DFT results

Q: What does r2SCAN give for B19 WIr (#51)?
A: The rms Fermi velocity is 6.46 10⁵ m/s, the intraband plasma frequency for a-axis polarisation is 6.46 eV, the plasma frequency along the b axis is 7.01 eV and the Drude plasma frequency for E ∥ c is 6.26 eV.

Q: What does Slack's formula on r2SCAN's elastic constants give for rutile germania (#136)?
A: The lattice thermal conductivity at room temperature from the Slack model is 44.2 W/m·K.
In experiments on GeO2 (P42/mnm), the thermal conductivity is 52.9 W/(m K) (film, 1100 nm, along c, 300 K, time-domain thermoreflectance).

Q: What does r2SCAN give for the Sc3AsTe3(100) surface (#214)?
A: The surface energy per unit area is 0.44 J/m2.

Q: What does HSE06 give for K2HgGeTe4 (#121)?
A: The calculated smallest direct band-gap energy Eg,dir is 1.31 eV, the calculated band gap in the presence of spin-orbit coupling is 0.92 eV, the density is 5.19 g cm⁻³ and the formation energy with respect to competing phases is 0 meV/atom.

Task: estimate the r2SCAN result for ordered GeTe0.5S0.5 (#11).
Answer: density 5.01 g cm⁻³, formation energy with respect to competing phases 106 meV/atom and E_coh per atom 3.32 eV atom⁻¹

Task: estimate the r2SCAN+rVV10 result for Sr2CaP2 (Cmc21).
Answer: maximum directional lattice thermal conductivity at room temperature from the Boltzmann transport equation with r2SCAN 2.34 W/m·K

Task: estimate the a calculation of effective masses (r2SCAN on HSE06's structure, without spin-orbit coupling) result for Bi6ZrO12 (#1).
Answer: magnitude of the exchange splitting of the conduction band edge 0.00 eV, interband spacing to the next-higher band at the electron band edge 1.63 eV, smallest separation ΔE_min to the next band for near-edge hole states 0.08 eV, hole effective mass in the lightest direction 1.50 mₑ, hole effective mass in the heaviest direction 4.39 mₑ and absolute VBM offset between spin channels 0.00 eV

Q: What does r2SCAN+rVV10 give for lithium zirconium chloride (#162)?
A: The net magnetization is 0.00 μ_B/atom.

Task: estimate the r2SCAN result for NbMoC (Fdd2).
Answer: relative width of the superconducting gap distribution on the Fermi surface in r2SCAN, with any spin-orbit coupling correction 42 %, London magnetic penetration depth of the defect-free crystal (r2SCAN plus any SOC correction) 58 nm, r2SCAN superconducting coherence length in the clean limit, including any spin-orbit correction 302 nm, λep⟨(ħω)²⟩ in r²SCAN, including any correction for spin–orbit coupling 551 meV² and logarithmic average phonon frequency ω_log in r2SCAN, including any spin-orbit correction 24.3 meV

Q: What does r2SCAN+rVV10 give for Rb2AgRhCl6 (#164)?
A: The volume per atom is 26.6 A^3/atom.

Task: estimate the Boltzmann equation in r2SCAN+rVV10 result for AgBe2AlTe4 (#121).
Answer: wave-like tunneling fraction of the lattice thermal conductivity at room temperature from the Boltzmann transport equation with r2SCAN 1.03 %, max/min LTC anisotropy at room temperature (DFT-r2SCAN + BTE) 1.23, lowest directional κL at room temperature (r2SCAN, phonon BTE) 5.86 W/m·K, mean relative phonon linewidth at room temperature (BTE, r2SCAN) 0.92 % and Tr(κL)/3 at room temperature from DFT (r2SCAN) and the Boltzmann transport equation 6.75 W/m·K

Task: estimate the r2SCAN result for TmGaO3 (#62) (temperature: 300, grain: 20).
Answer: maximum directional lattice thermal conductivity at room temperature from the Boltzmann transport equation with r2SCAN 6.76 W/m·K, average lattice thermal conductivity κL at room temperature without isotope scattering (Boltzmann transport equation, r2SCAN) 6.54 W/m·K, four-phonon scattering fraction for heat-carrying modes at room temperature from the Boltzmann transport equation with r2SCAN 8.7 %, MFP below which phonons contribute 50% of κ_lat at room temperature (r²SCAN, BTE) 47.8 nm, lattice thermal conductivity along the a axis at room temperature from the Boltzmann transport equation with r2SCAN 6.54 W/m·K and b-axis lattice thermal conductivity at room temperature from the Boltzmann transport equation with r2SCAN 6.23 W/m·K